GGA-PBEsol predicts that BN [F-43m] has a shear modulus (VRH average) of 388.2 GPa, an E_VRH of 872.0 GPa, an elastic stiffness constant C11 of 792.3 GPa, an elastic stiffness constant C12 of 182.2 GPa, an elastic stiffness constant C44 of 456.2 GPa and a Poisson's ratio from the Hill-averaged bulk and shear moduli of 0.123. Measurements on it find a shear modulus of 409 GPa (cubic), a Young's modulus of 850 GPa (cubic, polycrystal, bulk, 100 nm indent depth, nanoindentation), a C11 of 820 GPa (cubic (c-BN)), a C12 of 190 GPa (cubic (c-BN)), a C44 of 480 GPa and a Poisson's ratio of 0.12 (single crystal, dense-aggregate value from single-crystal elastic constants).